| crystal | space group | system | lab value | theory | remark | result |
|---|---|---|---|---|---|---|
| Si₅CGe₄ | I4̄m2 | -1% (001) biaxial strain | - | GFN1-xTB (tight binding) | - | strain-induced change in total energy 1.983 meV per atom; average in-plane stress (σxx + σyy)/2 (tensile > 0) -1.519 GPa |
| In₂Zn₃S₆ | P3m1 | +3.6% (0001) biaxial strain, out-of-plane dimension fixed | - | PBE+D3(BJ) | - | average nearest-neighbour interatomic distance 2.424 Å; smallest first-neighbour distance of indium 2.490 Å; longest In–X distance (X = first-shell neighbor) 2.724 Å |
| Ag₅Li₃O₄ | C2/m | - | - | DFT (r2SCAN) | - | ΔEf -0.78 eV/atom |
| AlGaIn₂N₄ | P3m1 | P3m1-ordered, unlike-pair fraction 10% | - | DFT (PBEsol) | doubtful: it includes the strain energy of another functional's geometry | energy relative to the P3m1 ordering with 40% unlike pairs 1.215 meV per atom |
| HfTi₂SrO₆ | R32 | - | - | vdW-DF-cx | - | density of states N(E) averaged over approximately EF ± 0.2 eV 0.403 states/eV per atom; spin polarization around the Fermi energy 47.62 %; maximum atom-resolved spin moment 0.635 μB |
| ZnMgSi₂O₆ | R3 | - | - | SevenNet-0 (machine-learned potential) | - | B0 178 GPa |
| β-PbF₂ | - | +3% (111) biaxial strain, out-of-plane dimension fixed | unstrained PbF2 (Fm-3m): band gap 5.84 eV (298 K, reflectance) | DFT (PBE) | - | theoretical E_gap 4.41 eV |
| Cd₂SeTe | R3m | +1% (0001) biaxial strain | - | bond-order (force field) | - | strain-induced change in total energy 1.573 meV per atom; average in-plane stress (σxx + σyy)/2 (tensile > 0) 0.814 GPa |